First-principles data

Q: What does vdW-DF3-opt2 give for rock-salt PbSe [Fm-3m]?
A: The length of lattice vector a is 6.152 Å.
In the lab, it shows a = 6.15 Å (300 K).

Task: estimate the revTPSS result for chalcopyrite ZnGeAs2.
Answer: elastic tensor component C33 99.5 GPa, elastic tensor component C44 51.0 GPa and elastic tensor component C66 50.0 GPa

Q: What does PBE0 give for Cr5Ge3 [I4/mcm, No. 140]?
A: The m_spin(Cr) is 3.57 μ_B.

Q: What does PBE0 give for SnF4 [I4/mmm, No. 139]?
A: The calculated minimum direct band gap is 6.77 eV.

Task: estimate the PBE0 result for β-Ba2TiO4.
Answer: E_form -3.2 eV/atom
As measured, it has a formation enthalpy of -2243 kJ/mol.

Task: estimate the optB86b-vdW result for rock-salt YS.
Answer: E_form -2.2 eV/atom

Q: What does rVV10 give for orthorhombic Cs2SO4 (remark: without LO-TO splitting)?
A: The maximum zone-center phonon frequency (no LO-TO splitting) is 1053 cm-1.

Q: What does r2SCAN+D4 give for B20 MnSi [P213]?
A: The m_spin(Mn) is 2.17 μ_B.
Experiment gives it an ordered moment of 0.4 μB (for Mn, roughly, in the limit of 0 K).

Task: estimate the HSE06 result for BeTe [F-43m, No. 216] (on the r2SCAN structure).
Answer: calculated minimum direct band gap 4.48 eV
In experiments on it, the smallest direct gap is 4.1 eV (zinc blende, 300 K, optical reflection).

Task: estimate the B3LYP result for Ba4Cu3Ge20 clathrate.
Answer: mean atomic volume 24 A^3/atom
Experiment gives Ba4Cu3Ge20 (Pm-3n) a volume of 22.53 Å³/atom (diffraction).

Q: What does BEEF-vdW give for cubic Laves phase GdIr2?
A: The length of lattice vector a is 7.642 Å.
Measurements on it find a = 7.55 Å (C15 Cu2Mg type).

Task: estimate the PBE0 result for L21 Pd2ZrIn.
Answer: length of lattice vector a 6.575 Å
When Pd2ZrIn (Fm-3m) is measured, a = 6.569 Å (polycrystal, 295 K, powder X-ray diffraction).

Task: estimate the optB86b-vdW result for 1T-TiSe2.
Answer: isotropic modulus of rigidity 26.1 GPa, E (polycrystalline average) 63.8 GPa, effective isotropic Poisson ratio 0.222, elastic tensor component C11 113 GPa, elastic tensor component C12 25.4 GPa and elastic tensor component C13 16.3 GPa
In the lab, it shows a C11 of 120 GPa (trigonal, single crystal, inelastic neutron scattering) and a C12 of 42 GPa (trigonal, single crystal, inelastic neutron scattering).

Task: estimate the rev-vdW-DF2 result for Sr(NO3)2 [Pa-3].
Answer: length of lattice vector a 7.769 Å
In experiments on Sr(NO3)2 (Pa-3), a = 7.822 Å (173 K, diffraction).

Q: What does G0W0 from HSE06 give for CsDyCdSe3 [Cmcm] (on the r2SCAN+rVV10 structure) (remark: 4f levels left out)?
A: The calculated minimum direct band gap is 3.88 eV.
Measurements on it find a band gap of 2.51 eV (single crystal, (001) face).

Q: What does r2SCAN+D3 give for BaEr2ZnO5 [Pnma, No. 62]?
A: The mean atomic volume is 13 A^3/atom.
Experiment gives it a volume of 13.70 Å³/atom (diffraction).